GaIn2P3 [P3m1, no. 156], Cd substituting for In (site 2 of 2), 1 out of 8 by r²SCAN -> calculated maximum gap around the Fermi energy 0.849 eV, calculated occupied-unoccupied gap 0.000 eV
W3Mo2 [Fmmm], Nb substituting for W (next to 2 Mo and 6 W), 8.33% Nb by r²SCAN -> a 3.166 Å, unit cell dimension b 4.481 Å, cell parameter along the c axis 22.39 Å, avg. dopant–NN distance (8 neighbors) 2.753 Å, volumetric strain based on volume per atom 0.500 %
(11-20)-oriented HfTiCN surface [R3m, no. 160], 7.9 Å thin film by PET-MAD-S 1.6 (machine-learned potential) -> E_surf 3.55 J m-2
ZrHf2S4Se2 [C2/m, no. 12] by r2SCAN+D3(BJ) -> a 13.55 Å, unit cell dimension b 3.680 Å, cell parameter along the c axis 8.745 Å
AlNi, slab model of the (110) surface, about 12 Å thick, with silicon in place of the outermost aluminum by GGA-PBE -> mean density of states in a window of roughly ±0.2 eV centred on E_F 0.410 states/eV per atom
(110)-oriented NiVSi surface [F-43m, no. 216], 5.7 Å thin film by GGA-PBEsol -> work function 4.72 eV
PdGe [P213, no. 198] by PW91 (remark: doubtful: the average over energy may be far from the value at the Fermi level itself, and can even change the other way) -> mean density of states in a window of roughly ±0.4 eV centred on E_F 0.345 states/eV per atom
(001)-oriented Ag2Li surface [P2/m, no. 10], 13.5 Å thin film by DFT-LDA -> E_surf 0.95 J m-2
MgHfRe2Fe2 [Pm], neutral Fe vacancy (site 1 of 3), 36-atom cell by r²SCAN -> mean density of states in a window of roughly ±0.4 eV centred on E_F 0.736 states/eV per atom, spin polarization ratio near the Fermi energy 0.18 %, total spin magnetic moment of the cell 19.68 μB, highest spin magnetic moment among all atomic sites 2.304 μB
Li, (0001) film, about 10 Å thick, with Ag for the outermost Li by GGA-PBEsol -> average distance from each atom to its closest neighbor 2.677 Å, thickness d from the bottommost to the topmost atom 6.571 Å, substituent–host nearest-neighbor distance in the film 2.677 Å
Al3AsSb2 [P3m1, no. 156] by HSE -> calculated band gap E_g 1.02 eV
TiSiC2 [P3m1, no. 156], neutral vacancy on the Si sublattice (site 2 of 2), (0001) biaxial strain ε = -1.5% (indexed on the ordered crystal's axes), 32 atoms per cell, elemental reference states by DFT-LDA (remark: doubtful: it includes the strain energy of another functional's geometry) -> formation energy E_f 6.42 eV
(111)-oriented antifluorite Li2Se surface, 13.7 Å thin film by DFT-LDA -> ionization potential (IP) 4.70 eV
(110)-oriented CsCl-type WTa surface, 13.8 Å thin film by GGA-PBE -> calculated band gap E_g 0.00 eV
(11-20)-oriented gamma-MoC surface [P-6m2, no. 187], 4.3 Å thin film by GGA-PBEsol -> E_surf 3.77 J m-2
CuPt-ordered InGaP2 [R3m] by PET-MAD-S 1.6 (machine-learned potential) -> average volume per atom 23.0 Å^3/atom
PdRuSi4 [R-3m, no. 166], neutral Pd antisite on the Ru site, 24-atom supercell, referenced to the pure elements by GGA-PBE (remark: doubtful: it includes the strain energy of another functional's geometry) -> formation energy E_f 0.04 eV
(010)-oriented GeSi2N4 surface [P21/m, no. 11], 5.9 Å thin film by PET-OMAD-S (machine-learned potential) -> E_surf 2.47 J m-2
1T-HfS2, freestanding sheet, 3 monolayers by r2SCAN+D3(BJ) -> conduction-band effective mass 0.47 m₀
ordered KBr0.5Cl0.5 [P4/mmm, no. 123], neutral Li interstitial, cell size N_atoms = 32 by HSE (remark: doubtful) -> total spin magnetic moment of the cell 0.997 μB
SbAsO4 [P21/m, no. 11], freestanding sheet, 2 monolayers by PBEsol+D3(BJ) -> EA 2.78 eV
(001)-oriented Al3Ag surface [C2/m, no. 12], 9.9 Å thin film by EAM (force field) -> E_surf 1.08 J m-2
GaCuSSe [Cc, no. 9], neutral vacancy on the S sublattice, 32-atom supercell at +0.75% (001) epitaxial strain ({001} in tetragonal indexing), pure-element chemical potentials by SevenNet-l3i5 (machine-learned potential) -> formation energy E_f 2.51 eV
SnSi3C2Ge2 [Pmm2, no. 25], Sb substituting for Ge (2-fold site), ε_biaxial = +3%, strain plane (001) in the ordered-cell basis, doping level 1/8 by GGA-PBEsol -> mean density of states in a window of roughly ±0.4 eV centred on E_F 0.226 states/eV per atom
In2Te5 [I4/m, no. 87] by PBE+D3(BJ) -> average volume per atom 34.0 Å^3/atom [measured: In2Te5 (C2/c): volume = 35.19 Å³/atom (diffraction)]
PbGeSi14 [P-42m, no. 111], neutral vacancy on the Si sublattice (site 3 of 5), cell size N_atoms = 32 by r²SCAN -> calculated occupied-unoccupied gap 0.000 eV
HgRh2Li4Si [R3m, no. 160], In substituting for Si, 1 out of 4 by MS2 (remark: doubtful: it includes the strain energy of another functional's geometry) -> ΔE_sub 0.39 eV
(11-20)-oriented InAg surface [P3m1, no. 156], 6.5 Å thin film by GGA-PBE -> work function 4.09 eV
CdPbSTe [R3m], (11-20) surface, 8.4 Å film by HSE06@PBE -> calculated direct gap E_g,dir 2.239 eV
Cu2O [Pn-3m], (111) surface, 5.0 Å film by SevenNet-l3i5+D3(BJ) (machine-learned potential) -> E_surf 1.16 J m-2
Sn4S5Se3, sheet by revPBE (remark: doubtful) -> EA 5.08 eV
Ga2InAlSb4 [Pm, no. 6], Te substituting for Sb (next to 2 Al, 1 Ga and 1 In), 6.25% Te doping by GGA-PBE -> a 6.353 Å, unit cell dimension b 4.494 Å, cell parameter along the c axis 8.962 Å, avg. dopant–NN distance (4 neighbors) 2.848 Å, volumetric strain based on volume per atom 1.132 %